Computed values

compound & symmetry & case & theory & remark & result & experimental value \\
\hline
RuSbP & Pmn2_1, orthorhombic & - & DFT (LDA) & doubtful: the gap is so narrow that the bands may be crossed or inverted & calculated minimum direct band gap 0.783 eV & - \\
Pb3Sn2Se2Te3 & R3m, rhombohedral & (11-20) slab, film thickness 6.6 Å & DFT-PBEsol & - & calculated minimum direct band gap 0.484 eV & - \\
MoTe2 & P63mc & sheet, 3 layers & HISS & - & calculated minimum direct band gap 1.470 eV & MoTe2 (P63/mmc): smallest direct gap = 1.06 eV (roughly, as the A exciton's energy, at an unstated temperature, by spectroscopic ellipsometry, on exfoliated multilayer flakes) \\
BaGeP2 & I-42d, tetragonal & (110) slab, film thickness 15.2 Å & DFT-HSE06 & - & calculated minimum direct band gap 1.965 eV & - \\
calcium thallium iodide (CaTlI3) & P2_1/m, monoclinic & isolated sheet, 3-layer slab & DFT-HSE06 & - & calculated minimum direct band gap 3.990 eV; orientationally averaged effective hole mass (harmonic average) 1.272 m₀ & - \\
magnesium tin telluride (MgSn4Te5) & R-3m, rhombohedral & (11-20) slab, film thickness 4.4 Å & DFT-HSE06 & - & calculated minimum direct band gap 1.779 eV & - \\
ordered In0.5Ga0.5S0.5Se0.5 & Pmn2_1, orthorhombic & (100) slab, film thickness 7.7 Å & HSE06+D3(BJ) & - & calculated minimum direct band gap 1.959 eV & - \\
rubidium barium bromide (RbBaBr3) & Pmmn, orthorhombic & (100) slab, film thickness 12.2 Å & r2SCAN+rVV10 & - & calculated minimum direct band gap 4.545 eV & - \\